Simulation summary

r²SCAN predicts that cubic Ga₂Ca (Fd3̄m, No. 227) has a ρ_calc of 4.878 g/cm3, a mean NN distance of 2.946 Å, a lattice constant a of 7.878 Å and an average distance from the Ga site to its 6 nearest neighbors of 2.785 Å.
r²SCAN predicts that rhombohedral AuNaC₂N₂ (R3̄, No. 148) has a ρ_calc of 4.357 g/cm3, a mean NN distance of 1.524 Å, a lattice constant a of 6.496 Å, a c-axis lattice parameter of 25.53 Å and an average distance from the Na site to its 6 nearest neighbors of 2.529 Å.
r²SCAN gives phenacite-type Ge₃N₄ a ρ_calc of 5.254 g/cm3, a mean NN distance of 1.836 Å, a lattice constant a of 8.052 Å, a c-axis lattice parameter of 3.084 Å and a shortest interatomic distance involving Ge of 1.834 Å. Measurements on it find a = 8.032, c = 3.078 Å (β). Measurements on Ge3N4 (hexagonal) find a density of 5.25 g/cm³ (powder, 298 K).
r²SCAN gives ilmenite AgSbO3 (R-3) a ρ_calc of 6.681 g/cm3, a mean NN distance of 2.071 Å, a lattice constant a of 5.341 Å, a c-axis lattice parameter of 16.76 Å and an average distance from the Ag site to its 6 nearest neighbors of 2.536 Å. Measurements on it find a = 5.327 Å (powder, X-ray diffraction).